We ran PBE on orthorhombic Hf2 Ti7 [Amm2] and found that its computed band gap is 0.00 eV.
We ran SCAN on an ultrathin sheet of Ta1 Te2 and found that its computed band gap is 0.00 eV.
We ran PBE on ScCuF4 [R-3m] and found that its computed band gap is 0.71 eV.
We ran PBEsol on orthorhombic Cd1 Pb3 S2 Te2 [Cmm2] and found that its computed band gap is 0.00 eV.
In the lab, unstrained GeS (orthorhombic, Pnma) shows a band gap of 1.8 eV. When α-GeS (+1% uniaxial deformation along [010]) is calculated with HSE06@PBE, the computed band gap is 1.64 eV.
We ran revPBE on hexagonal Mo3 N4 W1 [P-6m2] (+3.6% [11-20]/[1-100] shear strain) and found that its computed band gap is 0.00 eV.
We ran PBE0@PBE on orthorhombic O4 Si1 Sn1 [C2221] and found that its computed band gap is 5.50 eV.
When In1 P1 (F-43m) is measured, the band gap is 1.35 eV (300 K). When In1 P1 is calculated with revPBE, the computed band gap is 0.43 eV.
As measured, unstrained Lu2 O7 Si2 (C2/m) has an optical gap of 7.15 eV (10 K, exciton peak in synchrotron VUV luminescence excitation). We ran HSE06@PBE on monoclinic Lu2 O7 Si2 [C2/m] ((001)-plane biaxial strain: +3%, cell clamped out of plane) and found that its computed band gap is 6.16 eV.
We ran GLLB-SC on ScAlO3 [R3c] and found that its computed band gap is 7.96 eV.
When GaAl5P3As3 [P3m1] (+2% biaxial strain in the (0001) plane, other dimensions held) is calculated with PBE0@PBE, the computed band gap is 2.72 eV.
Experimentally, Ba1 Hg1 (Pm-3m) has a band gap of 0 eV (CsCl type, a metal, no gap). When cubic Ba1 Hg1 [Pm-3m] is calculated with PBE+D4, the computed band gap is 0.00 eV.
We ran HSE06 on CdHgSeTe [P3m1] (-0.5% uniaxial strain along [0001]) and found that its computed band gap is 0.26 eV.
As measured, GaP (F-43m) has a band gap of 2.24 eV (300 K). We ran GW (G0W0 from PBE) on GaP [R-3m] and found that its computed band gap is 1.28 eV.
We ran PBE on monoclinic O8 Si1 Sn3 [P2/m] and found that its computed band gap is 1.28 eV.
When tetragonal N3 Sc2 Y1 [P4/mmm] is calculated with r2SCAN, the computed band gap is 0.37 eV.
When cubic Cd2 Cs1 F6 Rb1 [Fm-3m] (+2% axial strain along [111] at fixed cross-section) is calculated with HSE06@PBE, the computed band gap is 5.06 eV.
When orthorhombic Au1 Cl1 I1 Na1 [Pmm2] is calculated with LDA, the computed band gap is 0.59 eV.
When Mo2SeTe3 [P3m1] (+1.2% biaxial strain in the (0001) plane) is calculated with HSE06@PBE, the computed band gap is 0.95 eV.
We ran r2SCAN on monoclinic C1 Hf1 Si1 Sn1 [Cm] (under an applied pressure of 0.5 GPa) and found that its computed band gap is 0.00 eV.
When Al1 Ga1 O3 (alloy, R-3c) is measured, the band gap is 6.45 eV (film, XPS energy-loss onset). We ran HSE06@PBE on rhombohedral Al1 Ga1 O3 [R3c] (+1% uniaxial deformation along [0001]) and found that its computed band gap is 5.63 eV.
We ran HSE06@PBE on monoclinic Cd6 S1 Se2 Te3 [Cm] (-0.75% equibiaxial strain in (001)) and found that its computed band gap is 0.94 eV.
We ran PBEsol on Al4P2BiSb [Pmm2] (remark: doubtful: the gap is so narrow that the bands may be crossed or inverted) and found that its computed band gap is 0.13 eV.
We ran GW (G0W0 from PBE) on WMoTe4 [P-6m2] (+0.5% biaxial strain in the (0001) plane) and found that its computed band gap is 1.03 eV.
When rhombohedral Nb3 Sn2 Ta3 [R32] (using the Ta3Nb3Ge2 cell parameters) is calculated with LDA, the computed band gap is 0.00 eV.
When orthorhombic N2 Ru1 W1 [Pmm2] is calculated with WC, the computed band gap is 0.00 eV.
We ran LDA on trigonal C1 N1 Nb1 V1 [P3m1] (-3% equibiaxial strain in (0001)) and found that its computed band gap is 0.00 eV.
We ran HSE06@PBE on trigonal Al1 In2 N4 Y1 [P3m1] and found that its computed band gap is 1.77 eV.
We ran HSE06@PBE on rhombohedral Cs1 Pt2 Se3 [R-3m] ((0001)-plane biaxial strain: +1%, cell clamped out of plane) and found that its computed band gap is 1.64 eV.
We ran PBEsol on orthorhombic In1 Ni2 Sb1 [Pmn21] (+1.8% [001]/[010] shear strain) and found that its computed band gap is 0.00 eV.
When trigonal Al1 B1 N2 [P-3m1] (under an applied pressure of 1.5 GPa) is calculated with HSE06@PBE, the computed band gap is 3.27 eV.
When orthorhombic Se1 Te2 Zn3 [Imm2] is calculated with rev-vdW-DF2, the computed band gap is 1.00 eV.